DFT results

compound  space group  system  expt.  functional  remark  result
BiRuO3  R3c  -0.75% uniaxial strain along [0001]  -  WC  -  electronic density of states near the Fermi level (within about 0.2 eV) 0.682 states/eV per atom
TaNbMo2C2  P3m1, #156  20% unlike-species pairs, P3m1 ordering  -  AM05  doubtful: it includes the strain energy of another functional's geometry  energy relative to the P3m1 ordering with 40% unlike pairs 18.64 meV atom⁻¹
NaZnHBr2  Pmmm, #47  under an applied pressure of 5 GPa  -  MACE-MPA-0 (machine-learned potential)  -  average volume per atom 18.1 Å3/atom
MgSnP2  R3m, #160  -  -  hybrid DFT (HSE06)  -  calculated minimum direct band gap 0.441 eV
BaSnO3  R32, #155  -  -  DFT (PBEsol)  doubtful: it includes the strain energy of another functional's geometry  heat of formation -2.08 eV/atom
Fe3CoPd8  P2/m, #10  -  -  PET-OMat-S (machine-learned potential)  without LO-TO splitting  highest optical phonon frequency at Γ 219 cm⁻¹
Pb3STe2  P-3m1, #164  -  -  SevenNet-l3i5 (machine-learned potential)  -  incompressibility 41 GPa
diamond (C)  -  under an applied pressure of 4 GPa  C (Fd-3m) at ambient pressure: volume 5.67 Å³/atom (293 K, diffraction)  SCC-DFTB (tight binding)  -  average volume per atom 5.6 Å3/atom
YCuTe2  P3m1  +2.4% biaxial strain in the (10-10) plane  -  PET-MAD-S 1.6+D3(BJ) (machine-learned potential)  -  lowest zone-center optical phonon frequency (negative if imaginary) 68.99 cm⁻¹
MnPSe3  C2/m, #12  lattice parameters set to MnPS3 values  MnPSe3 (R-3): ordered moment 4.67 μB (for Mn, give or take 0.15, at 15 K, by neutron total scattering, on a powder)  rev-vdW-DF2  -  electronic density of states near the Fermi level (within about 0.2 eV) 0.543 states/eV per atom; spin polarization near E_F 22.40 %; maximum spin magnetic moment on a single atom 3.632 μ_B
h-BN  P63/mmc  +1% biaxial strain in the (0001) plane, other dimensions held  -  TPSS  doubtful  m_h* (harmonic average over directions) 0.953 m_e
Sn4Se5S3  Cm, #8  50% unlike-species pairs, Cm ordering  -  PET-MAD-S 1.6+D3(BJ) (machine-learned potential)  -  average volume per atom 24.9 Å3/atom
GeC  P63/mmc  at 0.5 GPa  -  PBE0  -  calculated minimum direct band gap 1.781 eV
CoPdNi2  I4/mmm, #139  -  -  DFT (PBE)  -  average volume per atom 12.1 Å3/atom
Cu3PS4  Pm  +0.8% biaxial strain in the (001) plane  unstrained Cu3PS4 (Pmn21): volume 17.52 Å³/atom (diffraction)  PET-OMAD-S (machine-learned potential)  -  average volume per atom 17.2 Å3/atom
NbSnS4  P-6m2  -  -  rVV10  -  average volume per atom 21.5 Å3/atom
AlIn2GaN2As2  P2, #3  +0.8% uniaxial deformation along [010]  -  DFT (PBE)  -  longest center-to-vertex distance in the In coordination polyhedron 2.564 Å; average Poisson strain -0.303 %
MoFe2Al  I4/mmm  -4.5% biaxial strain in the (001) plane, other dimensions held  -  EAM (force field)  doubtful  energy relative to the unstrained structure 63.63 meV atom⁻¹; average in-plane stress (tensile positive) -18.55 GPa
monoclinic HfO2  P21/c  +3% uniaxial strain along [100]  HfO2 (P21/c): a = 5.116, b = 5.172, c = 5.295 Å (on the paper's own axes); unstrained HfO2 (monoclinic, P21/c): density 10.3 g/cm³ (powder)  DFT (PBE)  -  lattice parameter along the a axis 5.323 Å; unit-cell edge length b 5.164 Å; c lattice constant 5.332 Å; calculated density 9.714 g/cm3; avg. NN distance r_NN 2.105 Å; longest center-to-vertex distance in the O coordination polyhedron 2.269 Å
Li2GeTeO6  R3, #146  (0001) plane strained biaxially by -1%  -  PET-OMat-S (machine-learned potential)  -  average volume per atom 9.6 Å3/atom
Mg2CdZnO4  P4/mmm, #123  -  -  DFT (PBEsol)  -  average volume per atom 10.6 Å3/atom
Mg3ZnS3Se  Pmm2, #25  -3% biaxial strain in (001), no Poisson relaxation  -  DFT (PBEsol)  -  ε(0) 7.0
Ti3V2N5  R-3m  +1% uniaxial strain along [0001]  -  DFT (PBEsol)  -  uniaxial tensile stress (negative in compression) 4.088 GPa
epsilon-ZrH2  I4/mmm  -  volume 9.25 Å³/atom (diffraction)  PET-OMAD-S (machine-learned potential)  -  average volume per atom 8.9 Å3/atom